Computed values

Formula; Space group; Case; Theory; Remark; Result; measured
LiSr2Ge2; P4/mbm; -; DFT (r2SCAN); -; formation energy -0.53 eV atom⁻¹; -
(001)-oriented BaAl2Ti2O8 surface; C2/c, monoclinic; -; DFT (r2SCAN); -; surface energy 0.97 J m⁻²; -
(111)-oriented TmPt3 surface; Pm-3m, cubic; sites: 2; RPA, on RPBE's structures; -; RPA adsorption energy of CO -1.54 eV; -
siliceous ferrierite (SiO2); Immm; (001) surface; DFT (r2SCAN); -; IP 5.75 eV; SiO2 (amorphous): ionisation energy = 9.4 eV
defect chalcopyrite HgIn2Se4; -; -; r2SCAN+rVV10; -; average volume per atom 28.6 Å³ per atom; volume = 28.00 Å³/atom (diffraction)
Hf2TiO6; P4_2/mnm, tetragonal; -; DFT (r2SCAN); -; "theoretical density 7.82 g/cm³; energy relative to the most stable decomposition products 50 meV per atom; cohesive energy E_c 7.42 eV atom⁻¹"; -
RbEr2Cu3Se5; Cmcm; -; DFT (r2SCAN); -; "theoretical density 6.68 g/cm³; energy relative to the most stable decomposition products 1 meV per atom"; -
Ag2GaAlTe4; I-4, tetragonal; -; DD-RSH-CAM with spin-orbit coupling; -; calculated E_g^dir − E_g (DD-RSH-CAM) 0.00 eV; -
PbTeO3; P41; -; DD-r2SCANH with spin-orbit coupling; -; DD-r2SCANH minimum direct gap minus fundamental gap 0.21 eV; -
Ca6HfS8; Fm-3m, cubic; -; DFT (r2SCAN); -; net magnetic moment μ 0.00 μB/atom; -
(001)-oriented NaSmO2 surface; I4_1/amd, tetragonal; -; DFT (r2SCAN); 4f levels left out; IP 4.03 eV; -
FeAlSi2; Cmcm, orthorhombic; -; DFT (r2SCAN); -; net magnetic moment μ 0.00 μB/atom; -